Calculated properties

compound, symmetry, theory, average volume per atom [Å3/atom], experiment
rhombohedral Gd3Mg2Au5, R-3m, GGA-PBE, 22.1, -
monoclinic CaLu2HfO6, P21, r2SCANh, 12.4, -
monoclinic Sb2HCl5, Pm, r2SCAN+D4, 28.9, -
tetragonal MgRuAs, P4/nmm, r2SCAN meta-GGA, 17.0, -
Ti2FeIrSb2, R3m, r2SCAN meta-GGA, 18.6, -
orthorhombic Cs2O, Pnma, r2SCAN meta-GGA, 31.0, Cs2O (R-3m): volume 33.10 Å³/atom (diffraction)
orthorhombic RbNaZrF6, Pnma, r2SCAN0, 17.8, -
orthorhombic TiVF7, Imma, r2SCAN+U, 14.7, -